BaFCl (P4/nmm): theory against experiment

C44
- calculated, DFT (LDA): 21.64 GPa
- calculated, SevenNet-l3i5 (machine-learned potential): 15.03 GPa
- lab: 20.4 GPa (sound velocities)

Density
- calculated, DFT (LDA): 4.842 g/cm³
- calculated, DFT (PBEsol): 4.722 g/cm³
- lab: 4.51 g/cm³ (tetragonal, 291 K)

C12
- calculated, DFT (LDA): 32.98 GPa
- calculated, SevenNet-l3i5 (machine-learned potential): 19.55 GPa
- lab: 28.2 GPa (sound velocities)

C33
- calculated, SevenNet-l3i5 (machine-learned potential): 51.71 GPa
- calculated, DFT (LDA): 77 GPa
- lab: 65.6 GPa (sound velocities)

C11
- calculated, SevenNet-l3i5 (machine-learned potential): 64.39 GPa
- calculated, DFT (LDA): 87.89 GPa
- lab: 71.9 GPa (sound velocities)

Lattice constant a
- calculated, DFT (LDA): 4.31 Å
- calculated, DFT (PBEsol): 4.341 Å
- lab: 4.416 Å (diffraction)
- lab: 4.394 Å
- lab: 4.391 Å (PbFCl type)
- lab: 4.394 Å (diffraction)

C13
- calculated, SevenNet-l3i5 (machine-learned potential): 30.05 GPa
- calculated, DFT (LDA): 45.89 GPa
- lab: 31.9 GPa (sound velocities)